DFT results

compound	symmetry	case	functional	remark	result	expt.
ScCo4Zn	F-43m	+3% uniaxial strain along [111]	r²SCAN	-	lattice parameter a 6.787 angstrom; crystallographic density Dx 7.359 g/cc; average distance from each atom to its closest neighbor 2.514 angstrom; shortest Zn–neighbor distance in the first coordination shell 2.783 angstrom; longest Zn–X distance (X = first-shell neighbor) 2.980 angstrom; mean ε_trans -0.946 %	-
orthorhombic RbMgAuSe2	Cmme	at the lattice parameters of RbMgAuTe2	r²SCAN	without LO-TO splitting	highest-frequency Γ mode without LO–TO splitting 307 cm⁻¹	-
monoclinic ordered Cs0.5Rb0.5SnF3	Pm	at the lattice parameters of CsRbGe2F6	DD-r²SCANH	-	calculated Eg 4.37 eV	-
rhombohedral PbZrO3	R3c	-	PBEsol	-	crystallographic density Dx 8.091 g/cc	PbZrO3 (Pbam): density 8.3 g/cm³
orthorhombic In7N3As3Sb	Imm2	uniaxial strain ∥ [001]: -2.4%, transverse dimensions constant	r²SCAN	-	average distance from each atom to its closest neighbor 2.395 angstrom; shortest N–neighbor distance in the first coordination shell 2.200 angstrom; longest N–X distance (X = first-shell neighbor) 2.267 angstrom	-
L12 ZrRh3	-	-	HSE03	-	mean atomic volume 15.0 A^3/atom	volume 14.68 Å³/atom (diffraction)
KNaTa2O6	Fm-3m	-	PBEsol	-	formation energy from the elements -2.73 eV per atom	-
monoclinic VMoSi3Ge	Cm	-	r²SCAN	-	crystallographic density Dx 6.261 g/cc; average distance from each atom to its closest neighbor 2.580 angstrom; lattice parameter a 8.494 angstrom; lattice constant b 3.200 angstrom; unit-cell parameter c 6.391 angstrom; interaxial angle β in the conventional cell 112.0 degrees	-
trigonal ZrAs2O6F2	P-3m1	under an applied pressure of 8 GPa	rVV10	-	lowest zone-center optical phonon frequency (negative if imaginary) -34.35 cm⁻¹	-
trigonal ZrSiC2	P3m1	-	revTPSS	-	conduction-band effective mass 0.26 m_0	-
tetragonal V2In	I4/mmm	at the lattice parameters of V2Al	PBEsol	-	near-Fermi-level density of states (DOS, window half-width ≈ 0.2 eV) 0.698 states/eV per atom; average band velocity magnitude at EF 3.394 10⁵ m/s	-
tetragonal AgBO2	I-42d	-	MACE-MPA-0 (machine-learned potential)	-	formation energy from the elements -1.50 eV per atom	-
trigonal Zn2Cd4SeTe5	P3m1	(0001)-plane biaxial strain: +1.5%	PBEsol	-	calculated lowest direct bandgap 0.482 eV	-
tetragonal Hf2ZrRh	P4/mmm	ε_[110] = -0.8%, uniaxial	SG4	-	near-Fermi-level density of states (DOS, window half-width ≈ 0.2 eV) 0.900 states/eV per atom; average band velocity magnitude at EF 3.555 10⁵ m/s; elastic strain energy 0.574 meV atom⁻¹; uniaxial stress (tension positive) -1.114 GPa	-
cubic NaCeOsH6	F-43m	under an applied pressure of 8 GPa	LDA	-	mean atomic volume 9.0 A^3/atom	-
tetragonal NaVNiAs2	I-4m2	-	N12	-	mean atomic volume 17.5 A^3/atom	-